{"compound": "PtAl4", "space_group": "I4/mmm, tetragonal", "method": "r2SCAN meta-GGA", "volume [Å3/atom]": 15.4}
{"compound": "LiNbTe2", "space_group": "P63/mmc, hexagonal", "method": "optB88-vdW", "volume [Å3/atom]": 23.1}
{"compound": "Ti2Cu", "space_group": "Fmmm", "method": "r2SCAN meta-GGA", "volume [Å3/atom]": 15.2}
{"compound": "Al4NP2Bi", "space_group": "P-4m2", "method": "PET-MAD-S 1.6 (machine-learned potential)", "volume [Å3/atom]": 19.7}
{"compound": "ScIn2AlN4", "space_group": "Cmmm, orthorhombic", "method": "DFT-LDA", "volume [Å3/atom]": 11.0}
{"compound": "Nb3Pb", "space_group": "Cmcm", "observed": "Nb3Pb (Pm-3n): volume 18.30 Å³/atom (diffraction)", "method": "HSE06 hybrid DFT", "volume [Å3/atom]": 19.2}
{"compound": "AgPbSeF", "space_group": "P4/nmm, tetragonal", "system": "-0.5% biaxial strain in the (001) plane", "method": "r2SCAN meta-GGA", "volume [Å3/atom]": 20.2}
{"compound": "NaIn2I3", "space_group": "Immm, orthorhombic", "method": "r2SCAN meta-GGA", "volume [Å3/atom]": 39.8}
{"compound": "magnesia", "observed": "volume 9.34 Å³/atom (diffraction)", "method": "PET-OMAD-S (machine-learned potential)", "volume [Å3/atom]": 9.4}
{"compound": "Cd2Hg2ZnTe5", "space_group": "R3m, rhombohedral", "method": "optB88-vdW", "volume [Å3/atom]": 35.7}
{"compound": "TaRuCoCu", "space_group": "F-43m", "method": "r2SCAN meta-GGA", "volume [Å3/atom]": 13.3}
{"compound": "Sr3InO", "space_group": "Pm-3m, cubic", "method": "DFT-LDA", "volume [Å3/atom]": 26.2}
{"compound": "CuZnHgBS4", "space_group": "I-4, tetragonal", "method": "DFT (PBEsol)", "volume [Å3/atom]": 17.4}
{"compound": "Mg2Si", "space_group": "P63/mmc", "observed": "Mg2Si (Fm-3m): volume 21.34 Å³/atom (diffraction)", "method": "TM", "volume [Å3/atom]": 18.5}
{"compound": "Sc3Cu2In", "space_group": "P4/mmm", "method": "r2SCAN meta-GGA", "volume [Å3/atom]": 18.7}
{"compound": "BeZn2Ge3As6", "space_group": "C2, monoclinic", "method": "HSEsol", "volume [Å3/atom]": 21.1}